Simulation summary

crystal & symmetry & case & method & calculated electronic band gap [eV] & experiment \\
\hline
Ca2CdPt4Ge3 & P-4m2 & - & HISS & 0.00 & - \\
Ta3Nb2Fe & Cmmm & (010)-layered antiferromagnetic order & r²SCAN & 0.00 & - \\
TiMoTaO6 & P-31c & - & HSE & 1.64 & - \\
CrPtF6 & P-1 & spins ferromagnetic & HISS & 4.20 & - \\
Ti6IrBi & Pm-3 & pressurized to 3 GPa & r2SCAN+SOC & 0.00 & - \\
Mg2In2Se3Te2 & P-3m1 & - & BEEF-vdW & 1.23 & - \\
Ta2Ni3PdAu2 & Ibam & Ibam ordering, 25% unlike pairs & GGA-PBEsol & 0.00 & - \\
ZnPtF6 & R-3 & on the lattice of NiPtF6 & B3LYP & 4.64 & - \\
MgGeO3 (magnesium metagermanate) & P21/m & uniaxial [010] strain of -1.5% & r2SCAN+D3(BJ) & 3.95 & unstrained MgGeO3 (Pbca): optical gap 5.68 eV (polycrystal, 295 K, diffuse reflectance) \\
Mn2Fe3Co2 & Cm & strained +1.8% in shear between [010] and [001] & HSE12 & 0.00 & - \\
BaVAs2O8 & C2/m & pressurized to 10 GPa & HSE & 2.75 & - \\
UPdSb2 & P4/nmm & +2% biaxial strain in the (001) plane & HSE12s & 0.00 & - \\
TaSn2SSe5 & P3m1 & under biaxial strain of -0.75% in the (0001) plane & rev-vdW-DF2 & 0.00 & - \\
RuSi2 & Pnnm & cell parameters taken from CoSi2 & LDA & 0.00 & - \\
Bi2RuTiO6 & C2/m & at 4 GPa & GGA-PBEsol & 0.00 & - \\
NbMoAs4 & P2/m & strained +2.25% in shear between [010] and [001] & HSE12s & 0.00 & - \\